Computed values

compound & symmetry & system & measured & functional & remark & result \\
\hline
hexagonal Gd$_{2}$O$_{3}$ & - & under +2.25% shear between [1$\bar{1}$00] and [0001] & - & rigid-ion Morse (force field) & - & E(ε) − E(0) 1.364 meV per atom; shearing stress (τ) 1.308 GPa \\
Lu2Mn3NiSn4 & C222 & on the lattice of Lu2Mn3NiGe4 & - & hybrid DFT (HSE06) & - & calculated band gap 0.00 eV \\
As$_{2}$Se$_{3}$ & P$\bar{3}$m1 & at 1 GPa & As2Se3 (P21/c) at ambient pressure: volume 25.62 Å³/atom (diffraction) & PBEsol+D3 & - & average volume per atom 22.6 Å^3/atom \\
MgSrNI & P$\bar{3}$m1 & - & - & DFT-PBEsol & doubtful & one-third of the trace of the high-frequency dielectric tensor 6.524; direction-averaged n(0) 2.554 \\
GaInCs$_{2}$Se$_{4}$ & C2 & - & - & DFT-PBEsol & - & compression modulus 13 GPa \\
Sn$_{2}$Cu$_{2}$Sr & C2/m & [001] axis strained by +2%, remaining dimensions unchanged & - & PET-MAD-S 1.6 (machine-learned potential) & without LO-TO splitting & highest phonon wavenumber at q = 0 (without LO–TO splitting) 195 cm^-1 \\
CdSbO$_{2}$F & P2$_{1}$/m & -0.5% biaxial strain parallel to (100) & - & HSE06+D3(BJ) & - & min. optical phonon freq. at Γ (imag. as negative) 13.39 cm^-1 \\
FeNaS$_{3}$ & R$\bar{3}$ & - & - & DFT (r2SCAN) & - & a-axis length 5.957 angstrom; unit cell dimension c 18.65 angstrom; ρ 3.043 g/cm3; mean nearest-neighbour distance 2.341 angstrom; minimum first-shell distance around Na 2.872 angstrom; distance from sodium to the furthest atom in its first coordination sphere 3.371 angstrom \\
K2OsO2Br3Cl & Fmm2 & - & - & r²SCAN+D3(BJ)-ATM & doubtful & m$_{e}$* 0.86 mₑ \\
AuSbSn & F$\bar{4}$3m & - & - & DFT (LDA) & - & min. optical phonon freq. at Γ (imag. as negative) 95.83 cm^-1 \\
Mn5Si & Cmmm & at 8 GPa & - & PET-OMat-S (machine-learned potential) & without LO-TO splitting & highest phonon wavenumber at q = 0 (without LO–TO splitting) 398 cm^-1 \\
NiLi$_{2}$O$_{2}$ & P$\bar{3}$m1 & - & - & hybrid DFT (HSE06) & - & calculated band gap 4.98 eV \\